Calculated properties

r2SCAN+U ΔSCF, scaled to measurement gives BaZn(CO3)F2 (P6_3/m, No. 176) a predicted lowest Ce³⁺ 4f → 5d excitation energy of 4.84 eV.

PBEsol ΔSCF, scaled to measurement gives spinel Lu2MgS4 a predicted lowest Ce³⁺ 4f → 5d excitation energy of 2.49 eV.